Calculated properties

When the (100) surface of La2OSe2 in Cmc21 (6.2 Å film) is calculated with r2SCAN, the calculated band gap is 2.18 eV.
When a (010)-oriented surface of Mg2 O4 Si1 in #70 (9.3 Å film) is calculated with r2SCAN, the calculated band gap is 4.50 eV. Experimentally, bulk Mg2 O4 Si1 (forsterite, olivine, Pnma) has a band gap of 8.8 eV (approximate).
We ran SevenNet-l3i5 (machine-learned potential) on As4 Cd5 Cs2 P2 Zn3 in #42 (remark: doubtful: the cell and its end members may not have kept one structure) and found that its energy of mixing from CsZn4PAs2 and CsCd4PAs2 in the P4/mmm structure is 20.47 meV/atom.
We ran MS1 on Si(C) (site 3 of 3) in C5 Ti8 in #166 (1 in 10) (remark: doubtful: it includes the strain energy of another functional's geometry) and found that its substitution energy is 3.90 eV.
We ran LDA on a (100)-oriented surface of Mg4 Zr5 in #139 (18.8 Å film) and found that its density of states within about 0.2 eV of the Fermi level is 1.188 states/eV per atom.
When Al(Cr) in beta-Cr2N in #162 (1 in 18) is calculated with rev-vdW-DF2 (remark: doubtful: it includes the strain energy of another functional's geometry), the substitution energy is -0.01 eV.
When B1 Ca3 Ir2 in #15 is calculated with PBEsol, the formation energy is -0.38 eV/atom.
We ran HISS on cubic LaAlO3 and found that its calculated band gap is 5.65 eV. Experiment gives LaAlO3 (R-3c) a band gap of 5.6 eV (single crystal, optical measurement).
When Sn substituting for Nb in Nb3Mo5 in Im-3m (1 in 12) is calculated with r2SCAN, the substitution energy is 1.35 eV.
We ran r2SCAN on Hf substituting for W in scheelite-type BaWO4 in I41/a (1 in 4) and found that its net spin moment of the cell is 2 μB and its largest spin moment on one atom is 0.685 μB.
We ran LAK on HfZr2TiSi4O16 in P-4m2 and found that its onset of strong absorption (10 per μm) is 3.936 eV, its reflectance at 589 nm is 11.99 %, its refractive index at 589 nm is 2.060, its extinction coefficient at 589 nm is 0.000, its refractive index at 193 nm is 2.233 and its extinction coefficient at 193 nm is 0.536.
We ran WC on Chevrel-phase Mo3S4 and found that its calculated widest gap near the Fermi level is 0.395 eV and its calculated gap between filled and empty levels is 0.000 eV. In experiments on it, the band gap is 0 eV (Mo6PbS8 type, a metal, no gap).
When a (110)-oriented surface of La1 O6 Os1 Ra2 in #225 (6.1 Å film) is calculated with HSEsol (remark: not the ground state), the calculated band gap is 1.31 eV.
We ran PET-MAD-S 1.6 (machine-learned potential) on Ta4Ti3C7 in R3m and found that its shear modulus (Hill average) is 162.0 GPa, its Young's modulus (Hill average) is 398.0 GPa, its elastic constant C11 is 446.6 GPa, its elastic constant C12 is 121.5 GPa, its elastic constant C13 is 163.9 GPa and its elastic constant C33 is 407.8 GPa.
We ran r2SCAN on a (11-20)-oriented surface of Al4 As1 P2 Sb1 in #156 (6.0 Å film) and found that its surface energy is 0.75 J/m2.
When Ga1 Hf1 Ni1 in #189 is calculated with r²SCAN+SOC, the density of states within about 0.4 eV of the Fermi level is 0.360 states/eV per atom.
When Hg7 Mg1 S2 Te6 in #6 is calculated with HLE16, the calculated band gap is 0.17 eV.
We ran r2SCAN on neutral v(Mg) (site 3 of 3) in Mg5 Sr1 Y4 in #123 (40-atom cell) and found that its density of states within about 0.4 eV of the Fermi level is 0.986 states/eV per atom.
We ran BEEF-vdW on an ultrathin sheet of Cu2 S3 Zr1 in #11 (2 layers) (remark: doubtful: the cells may differ in a second way, such as a distortion that only some of them made, so their differences needn't come from the stated change) and found that its calculated band gap is 0.70 eV.
We ran vdW-DF2 on a (110)-oriented surface of Nb4 Ru5 Zn1 in #123 (4.4 Å film) (remark: doubtful: it includes the strain energy of another functional's geometry) and found that its surface energy is 1.51 J/m2.
We ran SOGGA11 on Ag4Zn2Al in Cmmm (remark: doubtful) and found that its density of states within about 0.4 eV of the Fermi level is 0.279 states/eV per atom.
When neutral Pd(Ca) in As4 Ca2 Ni3 Pd1 in #115 (30-atom cell, from the pure elements) is calculated with SevenNet-l3i5 (machine-learned potential), the formation energy is 2.91 eV.
When a (100)-oriented surface of Mg1 Sn1 Sr1 in #62 (12.1 Å film) is calculated with r2SCAN, the work function is 4.21 eV.
When Ge1 Si1 Sn2 in #164 is calculated with HSE06, the calculated band gap is 0.00 eV.
When Fe1 Mn4 Ni5 in #12 is calculated with MEAM (force field), the bulk modulus is 152 GPa.
We ran vdW-DF-C09 on the (100) surface of MgTl2Cl4 in C2/m (11.6 Å film) and found that its calculated band gap is 3.30 eV.
When Pt(Ni) (site 1 of 3) in Ni3 Rh1 Y4 in #25 (1 in 12) is calculated with HSE06 (remark: doubtful: it includes the strain energy of another functional's geometry), the substitution energy is -1.97 eV.
When an ultrathin sheet of Mo2 O11 Ta1 V1 in #160 (1 layer) is calculated with HSE06+D3, the calculated smallest direct gap is 2.639 eV.
We ran HSE06 on neutral Ta(Zr) (site 3 of 3) in C5 Ta1 W1 Zr3 in #8 (30-atom cell) and found that its density of states within about 0.4 eV of the Fermi level is 0.207 states/eV per atom.
When B2 Ba3 Pt7 in #12 is calculated with EV93, the density of states within about 0.4 eV of the Fermi level is 0.282 states/eV per atom.
We ran PBEsol on CoAsTe in P213 and found that its calculated widest gap near the Fermi level is 0.342 eV and its calculated gap between filled and empty levels is 0.342 eV.
We ran r2SCAN on B6 Ta4 V1 in #10 and found that its volume is 10.4 Å³/atom.